NiZrO₃ [R-3] by GAM -> magnetic moment per atom 0.40 Bohr magnetons per atom
C₃₀H₃₂N₂O₂ [P-1], under 2 GPa by HSE06+D3(BJ) (remark: doubtful: the cell isn't fully relaxed) -> lowest q = 0 optical phonon frequency ν_opt (minus sign if imaginary) 54.59 cm^-1
ordered Hf₀.₂Ti₀.₈N [I4/mmm] by DFT-PBEsol -> calculated band-gap energy 0.00 eV
Y₂Mn₃RuSi₄ [P-4m2] by PET-OMat-S (machine-learned potential) (remark: without LO-TO splitting) -> highest Γ-point phonon frequency 403 cm^-1
ordered Ga₀.₆Al₀.₄As [I-4m2] by DFT-r2SCAN -> lattice constant a 4.014 Å, lattice parameter c 28.30 Å, crystal density 4.645 g/cm³, mean NN distance 2.454 Å, d_min(Ga–first shell) 2.454 Å, largest Ga–ligand distance in the first coordination shell 2.459 Å
Ca₂ScTaO₆ [P4/mmm] by DFT-HSE06 -> calculated band-gap energy 3.29 eV
TaPtSe₂Te₂ [P-3m1] by r2SCAN+rVV10 -> single-crystal elastic constant C33 30.26 GPa, single-crystal elastic constant C44 15.42 GPa, νH 0.242
Gd₃AlO [P-4m2], under 6 GPa by DFT-HSE06 -> average volume per atom 20.6 Å^3/atom
V₁₁Mo [Immm], -0.75% uniaxial strain parallel to [010] by DFT-PBEsol -> average volume per atom 13.1 Å^3/atom
Rb2HgF6 [Fm-3m], -0.8% uniaxial strain along [001] by DFT-r2SCAN -> strain energy Es -0.067 meV atom⁻¹, axial stress under uniaxial loading (tensile positive) 0.035 GPa
La₄In₅S₁₃ [Pbam] by DFT-PBEsol -> average volume per atom 23.0 Å^3/atom; vs experimental value: volume 23.38 Å³/atom (diffraction)
ReFe [Pmma] by DFT-PBEsol -> S-wave velocity of the polycrystalline material 3.368 km s⁻¹, ΘD (elastic) 485.4 K